Calculated properties

YNi5B2 in Immm by DFT (r2SCAN) → field gradient Vzz (Y) 2.20 ×10²¹ V/m², field gradient's asymmetry (Y) 0.12, field gradient Vzz (B) 0.47 ×10²¹ V/m², field gradient's asymmetry (B) 0.04, quadrupole coupling size (B) 0.462 MHz, highest NQR line (B) 0.231 MHz
tetragonal K₂ZnCl₂F₂ in No. 139 by DFT (r2SCAN) → field gradient Vzz (F) 9.02 ×10²¹ V/m², field gradient's asymmetry (F) 0.21
trigonal Ra₃CaPb₂O₆ in No. 164 by DFT (r2SCAN) → field gradient Vzz (O) 5.39 ×10²¹ V/m², field gradient's asymmetry (O) 0.40, quadrupole coupling size (O) 3.34 MHz, highest NQR line (O) 0.972 MHz
C9H25NOPbSi2 in P-1 by r²SCAN+rVV10 → field gradient Vzz (O) 14.0 ×10²¹ V/m², field gradient's asymmetry (O) 0.71, quadrupole coupling size (O) 8.68 MHz, highest NQR line (O) 2.41 MHz
Mn2AlC in R3m by DFT (r2SCAN) → field gradient Vzz (Al) -2.34 ×10²¹ V/m², field gradient's asymmetry (Al) 0.00, quadrupole coupling size (Al) 8.30 MHz, highest NQR line (Al) 2.49 MHz, field gradient Vzz (C) 0.59 ×10²¹ V/m², field gradient's asymmetry (C) 0.00
triclinic RbAs₂S₄ in No. 2 by r²SCAN+rVV10 → field gradient Vzz (Rb) 3.50 ×10²¹ V/m², field gradient's asymmetry (Rb) 0.93, quadrupole coupling size (Rb) 11.3 MHz, highest NQR line (Rb) 6.42 MHz
PdGa6Ge2 in P-62m by DFT (r2SCAN) → field gradient Vzz (Pd) 3.65 ×10²¹ V/m², field gradient's asymmetry (Pd) 0.00, quadrupole coupling size (Pd) 58.3 MHz, highest NQR line (Pd) 17.5 MHz, field gradient Vzz (Ge) 3.79 ×10²¹ V/m², field gradient's asymmetry (Ge) 0.00
triclinic C₆H₈O₆U in No. 2 by r²SCAN+rVV10 → field gradient Vzz (U) 102 ×10²¹ V/m², field gradient's asymmetry (U) 0.04
hexagonal CaGe₂ in No. 186 by DFT (r2SCAN) → field gradient Vzz (Ca) 0.01 ×10²¹ V/m²
orthorhombic Y₄GaAlO in No. 63 by DFT (r2SCAN) → field gradient Vzz (Ga) -2.80 ×10²¹ V/m², field gradient's asymmetry (Ga) 0.18, quadrupole coupling size (Ga) 11.6 MHz, highest NQR line (Ga) 5.82 MHz, field gradient Vzz (Al) -0.74 ×10²¹ V/m², field gradient's asymmetry (Al) 0.21
tetragonal CsKMgF₄ in No. 107 by DFT (r2SCAN) → field gradient Vzz (Cs) 1.72 ×10²¹ V/m², field gradient's asymmetry (Cs) 0.00, quadrupole coupling size (Cs) 0.142 MHz, highest NQR line (Cs) 0.031 MHz, field gradient Vzz (K) 1.44 ×10²¹ V/m², field gradient's asymmetry (K) 0.00
Ag2TeS in C2 by DFT (r2SCAN) → field gradient Vzz (Ag) -8.91 ×10²¹ V/m², field gradient's asymmetry (Ag) 0.98, field gradient Vzz (Te) 22.0 ×10²¹ V/m², field gradient's asymmetry (Te) 0.16, field gradient Vzz (S) 4.08 ×10²¹ V/m², field gradient's asymmetry (S) 0.57
Lu2CTe in P63/mmc by DFT (r2SCAN) → field gradient Vzz (Te) 11.3 ×10²¹ V/m², field gradient's asymmetry (Te) 0.00
alpha-Zr in No. 194 by DFT (r2SCAN) → field gradient Vzz (Zr) 4.63 ×10²¹ V/m², field gradient's asymmetry (Zr) 0.00, quadrupole coupling size (Zr) 19.7 MHz, highest NQR line (Zr) 5.91 MHz; vs expt.: quadrupole coupling 18.7 MHz (for Zr, for ⁹¹Zr, at 4.2 K, by nuclear magnetic resonance, on a polycrystal)
tetragonal RaCaGe in No. 129 by DFT (r2SCAN) → field gradient Vzz (Ra) 7.51 ×10²¹ V/m², field gradient's asymmetry (Ra) 0.00, field gradient Vzz (Ca) 0.91 ×10²¹ V/m², field gradient's asymmetry (Ca) 0.00, quadrupole coupling size (Ca) 0.899 MHz, highest NQR line (Ca) 0.193 MHz
NiCo2RhO6 in R3 by r²SCAN+U → field gradient Vzz (Ni) -0.11 ×10²¹ V/m², field gradient's asymmetry (Ni) 0.00, quadrupole coupling size (Ni) 0.445 MHz, highest NQR line (Ni) 0.222 MHz, field gradient Vzz (Rh) -2.30 ×10²¹ V/m², field gradient's asymmetry (Rh) 0.00
MnPtAuZn in P4mm by DFT (r2SCAN) → field gradient Vzz (Mn) -0.95 ×10²¹ V/m², field gradient's asymmetry (Mn) 0.00, quadrupole coupling size (Mn) 7.57 MHz, highest NQR line (Mn) 2.27 MHz, field gradient Vzz (Zn) -1.24 ×10²¹ V/m², field gradient's asymmetry (Zn) 0.00
tetragonal Sc₅Co₂Ag in No. 140 by DFT (r2SCAN) → field gradient Vzz (Co) -3.10 ×10²¹ V/m², field gradient's asymmetry (Co) 0.65, quadrupole coupling size (Co) 31.5 MHz, highest NQR line (Co) 6.44 MHz, field gradient Vzz (Ag) 2.30 ×10²¹ V/m², field gradient's asymmetry (Ag) 0.00
hexagonal Hf₃Zr₃IrBi₂ in No. 189 by DFT (r2SCAN) → field gradient Vzz (Hf) -13.7 ×10²¹ V/m², field gradient's asymmetry (Hf) 0.56, quadrupole coupling size (Hf) 1118 MHz, highest NQR line (Hf) 232 MHz, field gradient Vzz (Zr) 6.70 ×10²¹ V/m², field gradient's asymmetry (Zr) 0.77
orthorhombic Ce₂TeSe₃ in No. 28 by r²SCAN+rVV10 → field gradient Vzz (Te) 70.8 ×10²¹ V/m², field gradient's asymmetry (Te) 0.01
La4Rh2Zn5 in P2/m by DFT (r2SCAN) → field gradient Vzz (Rh) 13.6 ×10²¹ V/m², field gradient's asymmetry (Rh) 0.93
NiZr6Br15 in Im-3m by r²SCAN+rVV10 → field gradient Vzz (Ni) 0.00 ×10²¹ V/m², field gradient Vzz (Zr) -4.40 ×10²¹ V/m², field gradient's asymmetry (Zr) 0.00, quadrupole coupling size (Zr) 18.7 MHz, highest NQR line (Zr) 5.62 MHz
orthorhombic MnSn₂S₄ in No. 65 by DFT (r2SCAN) → field gradient Vzz (Mn) 0.61 ×10²¹ V/m², field gradient's asymmetry (Mn) 0.92, quadrupole coupling size (Mn) 4.87 MHz, highest NQR line (Mn) 1.30 MHz, field gradient Vzz (Sn) -7.57 ×10²¹ V/m², field gradient's asymmetry (Sn) 0.08
tetragonal BaMg₂Sn₂O₇ in No. 139 by DFT (r2SCAN) → field gradient Vzz (Ba) -4.56 ×10²¹ V/m², field gradient's asymmetry (Ba) 0.00, quadrupole coupling size (Ba) 26.0 MHz, highest NQR line (Ba) 13.0 MHz, field gradient Vzz (Mg) 0.81 ×10²¹ V/m², field gradient's asymmetry (Mg) 0.00
monoclinic LaAgTe₂ in No. 10 by r²SCAN+rVV10 → field gradient Vzz (Ag) 1.35 ×10²¹ V/m², field gradient's asymmetry (Ag) 0.21
monoclinic Gd₂OS₂ in No. 14 by DFT (r2SCAN) → field gradient Vzz (O) -0.95 ×10²¹ V/m², field gradient's asymmetry (O) 0.40, quadrupole coupling size (O) 0.591 MHz, highest NQR line (O) 0.172 MHz
monoclinic Li₂ScAsSe₄ in No. 10 by DFT (r2SCAN) → field gradient Vzz (Sc) -0.32 ×10²¹ V/m², field gradient's asymmetry (Sc) 0.72, quadrupole coupling size (Sc) 1.72 MHz, highest NQR line (Sc) 0.349 MHz, field gradient Vzz (As) 1.39 ×10²¹ V/m², field gradient's asymmetry (As) 0.62
monoclinic CrCl₃ by r²SCAN+U+rVV10 → field gradient Vzz (Cr) 0.27 ×10²¹ V/m², field gradient's asymmetry (Cr) 0.04, quadrupole coupling size (Cr) 0.988 MHz, highest NQR line (Cr) 0.494 MHz
orthorhombic CuAgIn in No. 46 by DFT (r2SCAN) → field gradient Vzz (Cu) -3.02 ×10²¹ V/m², field gradient's asymmetry (Cu) 0.87, quadrupole coupling size (Cu) 16.1 MHz, highest NQR line (Cu) 8.99 MHz, field gradient Vzz (Ag) 4.90 ×10²¹ V/m², field gradient's asymmetry (Ag) 0.99
Ba2BiInTe5 in Cmc21 by r²SCAN+rVV10 → field gradient Vzz (Bi) -15.9 ×10²¹ V/m², field gradient's asymmetry (Bi) 0.01, quadrupole coupling size (Bi) 162 MHz, highest NQR line (Bi) 27.0 MHz, field gradient Vzz (In) 5.88 ×10²¹ V/m², field gradient's asymmetry (In) 0.93
Ni2H in P-3m1 by DFT (r2SCAN) → field gradient Vzz (Ni) -2.09 ×10²¹ V/m², field gradient's asymmetry (Ni) 0.00, quadrupole coupling size (Ni) 8.17 MHz, highest NQR line (Ni) 4.09 MHz, field gradient Vzz (H) 0.02 ×10²¹ V/m²
triclinic MgMnP₂O₇ in No. 2 by r²SCAN+U → field gradient Vzz (Mg) -1.63 ×10²¹ V/m², field gradient's asymmetry (Mg) 0.57, quadrupole coupling size (Mg) 7.87 MHz, highest NQR line (Mg) 2.23 MHz, field gradient Vzz (Mn) 8.28 ×10²¹ V/m², field gradient's asymmetry (Mn) 0.66